Computed values

tetragonal AlMnPb [P4/nmm], using the MnAlGe cell parameters | LDA | density of states N(E) averaged over approximately EF ± 0.2 eV: 0.688 states/eV per atom | spin polarization near EF: -61.24 % | maximum site-projected spin moment: 1.464 Bohr magnetons
γ′-AlCu3, ε_biax = -2% in the (001) plane | r²SCAN | density of states N(E) averaged over approximately EF ± 0.2 eV: 0.283 states/eV per atom | strain energy: 8.086 meV atom⁻¹ | mean in-plane stress (negative in compression): -5.256 GPa
B2 CoFe [Pm-3m] | GGA-PBEsol | density of states N(E) averaged over approximately EF ± 0.2 eV: 0.825 states/eV per atom | avg. Fermi velocity vF: 3.618 10⁵ m/s | spin polarization near EF: -62.20 % | polycrystalline shear modulus in the Voigt-Reuss-Hill approximation: 98.41 GPa | Young's modulus E in the Hill approximation: 256.1 GPa | C11: 289.6 GPa
1T-chromium diselenide | LDA | density of states N(E) averaged over approximately EF ± 0.2 eV: 0.622 states/eV per atom | avg. Fermi velocity vF: 3.366 10⁵ m/s | spin polarization near EF: 75.09 % | maximum site-projected spin moment: 2.293 Bohr magnetons
NiCu [Pmmn], +1.5% biaxial strain in the (001) plane | GGA-PBE | density of states N(E) averaged over approximately EF ± 0.2 eV: 0.973 states/eV per atom | avg. Fermi velocity vF: 2.343 10⁵ m/s | spin polarization near EF: -45.88 % | maximum site-projected spin moment: 0.301 Bohr magnetons
trigonal GaGe2SbTe5 [P3m1] | LDA | density of states N(E) averaged over approximately EF ± 0.2 eV: 0.288 states/eV per atom
rhombohedral C2TaW [R-3m] | rSCAN | density of states N(E) averaged over approximately EF ± 0.2 eV: 0.377 states/eV per atom | avg. Fermi velocity vF: 7.373 10⁵ m/s
hcp cobalt metal [P63/mmc], at 15 GPa | LDA | density of states N(E) averaged over approximately EF ± 0.2 eV: 0.948 states/eV per atom | spin polarization near EF: -35.62 % | maximum site-projected spin moment: 1.532 Bohr magnetons; vs expt.: Co (P63/mmc) at ambient pressure: ordered moment = 1.71 μB (powder, for Co)
TaSnS2 [P63/mmc] | r²SCAN | density of states N(E) averaged over approximately EF ± 0.2 eV: 0.274 states/eV per atom
hexagonal CSeZr2 [P63/mmc], using the Zr2CS cell parameters | r²SCAN | density of states N(E) averaged over approximately EF ± 0.2 eV: 0.178 states/eV per atom
orthorhombic TaW2 [Fmmm], +2.4% biaxial strain parallel to (001), zero out-of-plane strain | GGA-PBE | density of states N(E) averaged over approximately EF ± 0.2 eV: 0.498 states/eV per atom | avg. Fermi velocity vF: 6.871 10⁵ m/s | strain energy: 33.21 meV atom⁻¹ | mean in-plane stress (negative in compression): 12.43 GPa
PdNi2 [P-3m1], +1% uniaxial strain along [0001] | GGA-PBEsol (remark: doubtful: the run may have ended in a false, metastable or unconverged electronic or spin state) | density of states N(E) averaged over approximately EF ± 0.2 eV: 1.192 states/eV per atom | avg. Fermi velocity vF: 2.775 10⁵ m/s | maximum site-projected spin moment: 0.000 Bohr magnetons | strain energy: 2.976 meV atom⁻¹ | uniaxial stress σ (positive in tension): 32.84 GPa
cubic AlNi2Ti [Fm-3m] | GGA-PBEsol | density of states N(E) averaged over approximately EF ± 0.2 eV: 0.854 states/eV per atom | avg. Fermi velocity vF: 3.072 10⁵ m/s | polycrystalline shear modulus in the Voigt-Reuss-Hill approximation: 71.61 GPa | Young's modulus E in the Hill approximation: 189.6 GPa | C11: 233.4 GPa | C12: 152.6 GPa; vs expt.: AlNi2Ti (phase not stated): Young's modulus = 262.3 GPa (reaction phase in brazed joint, nanoindentation)
hcp iridium [P63/mmc], ε_biax = -3% in the (0001) plane | GGA-PBEsol | density of states N(E) averaged over approximately EF ± 0.2 eV: 1.091 states/eV per atom | avg. Fermi velocity vF: 5.980 10⁵ m/s | strain energy: 58.36 meV atom⁻¹ | mean in-plane stress (negative in compression): -24.58 GPa
orthorhombic NiPtSi2 [Pmc21], -3.6% uniaxial deformation along [010] | r²SCAN | density of states N(E) averaged over approximately EF ± 0.2 eV: 0.198 states/eV per atom
tetragonal Al2CuIrPt2 [P-4m2] | revPBE (remark: doubtful) | density of states N(E) averaged over approximately EF ± 0.2 eV: 0.472 states/eV per atom